alpha-LiNbWO6: calculated and measured properties

### Volume
| source | value | notes |
|---|---|---|
| r²SCAN | 11.3 Å³/atom | calculated |
| MACE-MPA-0 (machine-learned potential) | 12.02 Å³/atom | calculated |
| GGA-PBE | 11.65 Å³/atom | calculated |
| HSE | 11.29 Å³/atom | calculated |
| r2SCAN+D4 | 11.21 Å³/atom | calculated |
| PET-OMAD-S (machine-learned potential) | 11.33 Å³/atom | calculated |
| r2SCANh | 11.21 Å³/atom | calculated |
| GGA-PBEsol | 11.3 Å³/atom | calculated |
| experiment | 11.29 Å³/atom | diffraction |

### Lattice constant c
| source | value | notes |
|---|---|---|
| GGA-PBEsol | 9.264 Å | calculated |
| HSE | 9.291 Å | calculated |
| r²SCAN | 9.264 Å | calculated |
| experiment | 9.275 Å | diffraction |

### Lattice constant a
| source | value | notes |
|---|---|---|
| r²SCAN | 4.688 Å | calculated |
| GGA-PBEsol | 4.685 Å | calculated |
| HSE | 4.677 Å | calculated |
| experiment | 4.682 Å | diffraction |